First-principles data

Within MACE-MPA-0 (machine-learned potential), ordered In0.5Ga0.5P0.25As0.5Sb0.25 in Pm is found to have a V/N of 27.4 Å³ per atom.
Within GGA-PBE, fcc Co (remark: doubtful) is found to have a V/N of 10.3 Å³ per atom. Experimentally, Co (Fm-3m) has a volume of 11.17 Å³/atom (diffraction).
Within GGA-PBEsol, Cs3Cu2AuZr3N6 in C222 is found to have a V/N of 19.9 Å³ per atom.
Within r²SCAN, AgCu in P4/nmm is found to have a V/N of 14.4 Å³ per atom.
PbCd2Sn2S5 in I4/mmm was studied in PET-OMat-S (machine-learned potential), where its V/N equals 23.9 Å³ per atom.
GeSi2N4 in Pm was studied in MACE-MPA-0+D3(BJ) (machine-learned potential), where its V/N equals 11.1 Å³ per atom.
Within r2SCAN+D3(BJ), AlCl3 in C2/m is found to have a V/N of 21.9 Å³ per atom. Experiment gives AlCl3 (C2/m) a volume of 22.09 Å³/atom (diffraction).
Within GGA-PBE, Te-I is found to have a V/N of 34.8 Å³ per atom. In experiments on Te (P3121), the volume is 33.99 Å³/atom (diffraction).
Within PET-OMat-S+D3(BJ) (machine-learned potential), ordered Al0.75In0.25N in P-43m is found to have a V/N of 11.6 Å³ per atom.
YAl3N4 in C2/m was studied in GGA-PBEsol, where its V/N equals 10.0 Å³ per atom.
Within GFN1-xTB (tight binding), BC8 Ge is found to have a V/N of 22.6 Å³ per atom. In the lab, Ge (Fd-3m) shows a volume of 22.63 Å³/atom (298 K, diffraction).
Within GGA-PBEsol, Pb2Si4C3Ge3 in Cm is found to have a V/N of 18.4 Å³ per atom.
SnGeSi in Cm was studied in GGA-PBEsol, where its V/N equals 25.4 Å³ per atom.
3R-CuInO2 was studied in PBE+U, where its V/N equals 14.5 Å³ per atom. When it is measured, the volume is 13.60 Å³/atom (diffraction).
Within SevenNet-0+D3(BJ) (machine-learned potential), ordered In0.5Ga0.5P0.5As0.5 in P3m1 is found to have a V/N of 24.1 Å³ per atom.
In2GeSiO7 in Cm was studied in SevenNet-l3i5 (machine-learned potential), where its V/N equals 12.9 Å³ per atom.
Within r²SCAN, ScTaN2O in Cmmm is found to have a V/N of 16.4 Å³ per atom.
Within r²SCAN, MnFe2Co in P4mm is found to have a V/N of 12.1 Å³ per atom.
Au3Ag in C2/m was studied in MACE-MPA-0 (machine-learned potential), where its V/N equals 18.0 Å³ per atom.
Within GGA-PBE, orthorhombic NiGe in Pnma is found to have a V/N of 13.7 Å³ per atom. As measured, NiGe (Pnma) has a volume of 13.40 Å³/atom (diffraction).
Within GGA-PBEsol, RuCoPd2Si8 in R-3m is found to have a V/N of 14.8 Å³ per atom.
Within PET-OMAD-S (machine-learned potential), AgCoO2 in R-3m is found to have a V/N of 10.7 Å³ per atom.
FeB-type TiSi in Pnma was studied in GGA-PBEsol, where its V/N equals 14.5 Å³ per atom.
CaPbHfTiO6 in Pm was studied in GGA-PBEsol, where its V/N equals 13.1 Å³ per atom.